Calculated properties

* Mg$_5$Se$_3$ (P4/mmm): r2SCAN+rVV10 average volume per atom 21.0 Å^3/atom
* Sc$_2$SbS$_7$ (C2): r2SCAN+rVV10 average volume per atom 23.3 Å^3/atom
* TiNi$_6$Ge (P4/mmm): r2SCAN average volume per atom 11.2 Å^3/atom
* InO (indium(II) oxide) (I4/mmm): r2SCAN+rVV10 average volume per atom 18.0 Å^3/atom
* Sr$_2$MoOS$_3$ (P1): r2SCAN average volume per atom 21.4 Å^3/atom
* Cu$_2$Au$_4$O$_3$ (Amm2): r2SCAN average volume per atom 13.2 Å^3/atom
* CuHgPo$_2$ (R$\bar{3}$m): r2SCAN+rVV10 average volume per atom 25.9 Å^3/atom
* FeHf2ZrN5 (Cm): r2SCAN average volume per atom 11.8 Å^3/atom
* NiMnTe$_3$ (R$\bar{3}$m): r2SCAN+rVV10 average volume per atom 23.7 Å^3/atom
* BaTiAs2 (Cccm): r2SCAN average volume per atom 29.4 Å^3/atom
* GaTiSbO$_6$ (P2$_1$2$_1$2$_1$): r2SCAN+rVV10 average volume per atom 10.6 Å^3/atom
* BaIn$_2$Pb$_2$Sb$_2$ (R$\bar{3}$m): r2SCAN average volume per atom 37.6 Å^3/atom
* CaLa3Mg5 (P4/nmm): r2SCAN average volume per atom 30.4 Å^3/atom
* sinhalite (MgAlBO$_4$): r2SCAN+rVV10 average volume per atom 8.6 Å^3/atom [experiment: volume = 8.66 Å³/atom (diffraction)]
* Cu$_2$TiO$_4$ (C2/m): r2SCAN+U average volume per atom 10.9 Å^3/atom
* NaScTe2 (R-3m): r2SCAN+rVV10 average volume per atom 28.4 Å^3/atom
* SrBiNbO$_5$ (Pnma): r2SCAN average volume per atom 14.2 Å^3/atom
* ZrMn$_2$Ga$_2$ (I4/mmm): r2SCAN average volume per atom 17.0 Å^3/atom
* LiBe2H3(BH4)2 (I-4): r2SCAN average volume per atom 8.9 Å^3/atom
* Mo$_2$O$_2$BrCl$_5$ (P2$_1$): r2SCAN+U+rVV10 average volume per atom 22.9 Å^3/atom
* CaAlSn5 (R-3m): r2SCAN average volume per atom 31.3 Å^3/atom
* Ge2 Na1 S6 Sc1 (C2/c): r2SCAN+rVV10 average volume per atom 21.7 Å^3/atom
* KCrSb (P4/nmm): r2SCAN+rVV10 average volume per atom 29.5 Å^3/atom
* Na$_3$LaOs$_2$Si$_2$O$_{12}$ (C2): HSE06 average volume per atom 11.4 Å^3/atom
* Cs2HgSn (Cmcm): r2SCAN average volume per atom 46.7 Å^3/atom
* Ga$_2$IrO$_5$ (C2/m): r2SCAN average volume per atom 10.4 Å^3/atom
* FeZrF$_7$ (Cmc2$_1$): r2SCAN+U+rVV10 average volume per atom 12.6 Å^3/atom
* ZrWO$_5$ (Cc): r2SCAN+rVV10 average volume per atom 12.2 Å^3/atom
* PdSi$_6$ (P2$_1$/m): r2SCAN average volume per atom 18.9 Å^3/atom
* Au$_3$SbSe$_4$ (P$\bar{1}$): r2SCAN+rVV10 average volume per atom 24.4 Å^3/atom
* CoFeSc2GaO7 (Pmma): r2SCAN+U average volume per atom 11.3 Å^3/atom
* Ta$_2$SbO$_7$ (P2$_1$): r2SCAN+rVV10 average volume per atom 12.2 Å^3/atom